Simulation summary

Compound  Space group  System  Functional  Remark  Result  measured
rock-salt HfN  Fm-3m  -  PBEsol  -  D(E) averaged from about 0.4 eV below to about 0.4 eV above EF 0.296 states/eV per atom; unscreened plasma energy averaged over polarisation directions 9.318 eV; ρ × λ (directional average) 6.507 10⁻¹⁶ Ω m²  HfN (Fm-3m): plasma energy 8.01 eV (film, 295 K, Drude-Lorentz fit to published optical spectra)
CaLi  Pm-3m  -  PET-MAD-S 1.6 (machine-learned potential)  -  Voigt–Reuss–Hill shear modulus 10.19 GPa; Hill Young's modulus EH 25.35 GPa; single-crystal elastic constant C11 26.28 GPa; single-crystal elastic constant C12 11.60 GPa; single-crystal elastic constant C44 12.70 GPa; Poisson's ratio (Voigt–Reuss–Hill average) 0.244  -
trigonal cadmium metaphosphate  P-31m, #162  -  LDA  -  volume per atom 9.5 A^3/atom  CdP2O6 (C2/c): volume 13.41 Å³/atom (296 K, diffraction)
orthorhombic boron nitride  Fmm2, #42  +3% biaxial strain in the (010) plane  rev-vdW-DF2  -  Voigt–Reuss–Hill shear modulus 94.29 GPa; Hill Young's modulus EH 216.7 GPa; strain energy 49.66 meV per atom; mean biaxial stress (tension positive) 27.63 GPa; Poisson's ratio (Voigt–Reuss–Hill average) 0.149  unstrained BN (cubic, F-43m): Poisson's ratio 0.15; unstrained BN (phase not stated): Young's modulus 83 GPa (ceramic, hot-pressed, 5% porosity); unstrained BN (zincblende, F-43m): shear modulus 399 GPa (single crystal, Brillouin scattering)
antifluorite Rb2S  Fm-3m  +1.6% biaxial strain in the (001) plane  SevenNet-0 (machine-learned potential)  -  volume per atom 41.0 A^3/atom  unstrained Rb2S (Fm-3m): volume 37.31 Å³/atom (diffraction)
orthorhombic InGaAlSb3  Imm2, #44  -  MS2  doubtful: it includes the strain energy of another functional's geometry  formation enthalpy -0.13 eV per atom  -
rock-salt CaTe  Fm-3m  -  PBEsol  -  Voigt–Reuss–Hill shear modulus 25.34 GPa; Hill Young's modulus EH 62.91 GPa; single-crystal elastic constant C11 93.98 GPa; single-crystal elastic constant C12 13.82 GPa; single-crystal elastic constant C44 18.48 GPa  -
A15 V3Ir  -  -  PBEsol  -  volume per atom 13.2 A^3/atom  volume 13.70 Å³/atom (diffraction)